## NbWSi3C5 (space group P3m1)
optB86b-vdW results
electronic DOS in a window of about ±0.4 eV centered on the Fermi energy: 0.305 states/eV per atom

## (10-10) In2AlAs3 surface (space group P-3m1), slab thickness = 6.8 Å
HSE06 results
remark: doubtful: it includes the strain energy of another functional's geometry
surface energy: 0.33 J m⁻²

## Sn12GeSiO16 (space group P3m1)
evGW0@r2SCAN results
theoretical maximum gap around the Fermi energy: 3.052 eV
theoretical energy gap between occupied and unoccupied states: 3.052 eV

## HfPd2P2 (space group P-3m1), (11-20) surface, 5.8 Å film
HSE06 results
theoretical E_gap: 0.00 eV

## Ge2N2O (space group Cm), W substituting for Ge, 1 in 12
HISS results
remark: doubtful
theoretical maximum gap around the Fermi energy: 2.591 eV

## (110) Ti2Ga3 surface (space group P4/m), slab thickness = 13.2 Å
PET-OMat-S (machine-learned potential) results
surface energy: 1.83 J m⁻²

## Ti4MoC4 (space group I4/m)
MACE-MPA-0 (machine-learned potential) results
single-crystal elastic constant C44: 142.9 GPa
Poisson's ratio νH in the Hill approximation: 0.238
vL (polycrystal): 9.165 km s⁻¹
polycrystalline transverse sound velocity: 5.377 km s⁻¹
Debye temperature from elastic wave velocities: 793.6 K

## Ti2HgCl4 (space group P-1)
N12 results
theoretical maximum gap around the Fermi energy: 0.211 eV
theoretical energy gap between occupied and unoccupied states: 0.211 eV

## (10-10) PdNiIn3 surface (space group P-3m1), slab thickness = 15.4 Å
HSE06 results
electronic DOS in a window of about ±0.2 eV centered on the Fermi energy: 0.307 states/eV per atom

## Ba2Pb2Hf3ZrO12 (space group P-4m2)
HSE06 results
average electron effective mass: 0.37 m_e

## Co2Ni (space group I41/amd)
BEEF-vdW results
electronic DOS in a window of about ±0.4 eV centered on the Fermi energy: 1.042 states/eV per atom
spin polarisation of the electronic states near the Fermi level: -69.74 %
maximum atom-resolved spin moment: 1.663 Bohr magnetons

## La6Sn2Te3S (space group P-1), K substituting for La (next to 2 S, 1 Sn and 3 Te), 1 in 18
PET-MAD-S 1.6 (machine-learned potential) results
substitution energy E_sub: 0.92 eV

## KICl2 (space group P63/mmc)
SevenNet-0 (machine-learned potential) results
remark: doubtful: it relaxed to a cell whose proportions differ from the given one's by over 8%
single-crystal elastic constant C44: 0.59 GPa
Poisson's ratio νH in the Hill approximation: 0.442
vL (polycrystal): 2.312 km s⁻¹
polycrystalline transverse sound velocity: 0.743 km s⁻¹
Debye temperature from elastic wave velocities: 71.45 K

## (100) V5Al3 surface (space group I-4m2), slab thickness = 5.5 Å
r2SCAN results
work function φ: 4.55 eV

## NaAlSe2 (space group C2/m)
PET-MAD-S 1.6 (machine-learned potential) results
cell volume per atom: 30.8 Å^3/atom
observed: NaAlSe2 (C2/c): volume = 24.88 Å³/atom (diffraction)

## VCrMoMn3 (space group I4/mmm)
r2SCAN results
remark: doubtful
total magnetic moment per atom: 1.42 Bohr magnetons per atom